| Formula | Space group | observed | Method | Remark | Rate of change of the top mode's frequency with pressure [cm-1/GPa] | Mode gamma of the highest-energy phonon | Lowest mode Grüneisen parameter γi, excluding modes below 50 cm-1 | B0 [GPa] |
|---|---|---|---|---|---|---|---|---|
| Hf5Ga2C3 | R-3m | - | r²SCAN | - | 3.8 | 0.98 | 0.95 | 160 |
| TaNiB2 | Pnma | - | r²SCAN | - | 4.0 | 1.57 | 1.32 | 301 |
| MgBeSi2P4 | I-4 | - | r²SCAN | - | 8.2 | 1.39 | -1.2 | 88 |
| L10 iron platinum | P4/mmm | FePt (L1_0 tetragonal, P4/mmm): bulk modulus = 231 GPa (300 K, high-pressure synchrotron powder XRD) | r²SCAN | - | 2.7 | 2.48 | 2.48 | 219 |
| petedunnite (CaZnSi2O6) | C2/c | bulk modulus = 109.6 GPa (single crystal, high-pressure single-crystal X-ray diffraction) | r²SCAN | - | 5.5 | 0.59 | 0.19 | 112 |
| ordered Cd0.5Zn0.5GeP2 | I-4 | - | r²SCAN | - | 6.8 | 1.36 | -0.8 | 79 |
| chalcopyrite-type zinc silicon diphosphide | - | bulk modulus = 97.5 GPa (powder) | r²SCAN | - | 6.9 | 1.33 | -0.5 | 94 |
| BaNdMn2O5 | P4/mmm | - | r2SCAN+U | In frozen waves, with the same functional and other k-points, the mode nearest to the one at 178 cm⁻¹ lies at 191, so that frequency is doubtful | 7.8 | 1.76 | 0.45 | 126 |
| ZnBeS2 | Cm | - | r²SCAN | - | 8.0 | 1.24 | -0.7 | 87 |
| Zr2NiAs2 | P63/mmc | - | r²SCAN | - | 3.3 | 1.45 | 1.1 | 144 |
| GaGeO3 | P-31m | - | r²SCAN | - | 5.7 | 0.95 | -0.37 | 133 |
| CaMn2As2 | P-3m1 | - | r²SCAN | - | 3.8 | 0.94 | 0.9 | 58 |